half-Heusler HfPtGe, +1.6% uniaxial strain along [001] by HSE06@PBE → calculated energy gap 1.32 eV
w-BN [P6<sub>3</sub>mc, no. 186], -1.6% biaxial strain in the (11-20) plane by PBEsol → bulk elastic modulus 427 GPa; vs experiment: unstrained BN (wurtzite, P63mc): bulk modulus = 410 GPa
fluorite-type SrF<sub>2</sub>, -2.4% biaxial strain in the (001) plane by PBE+D3(BJ) → cell volume per atom 15.9 Å^3/atom; vs experiment: unstrained SrF2 (Fm-3m): volume = 16.26 Å³/atom (diffraction)
ZrWAl<sub>6</sub> [P4/mmm, no. 123] by SevenNet-l3i5 (machine-learned potential) → bulk elastic modulus 128 GPa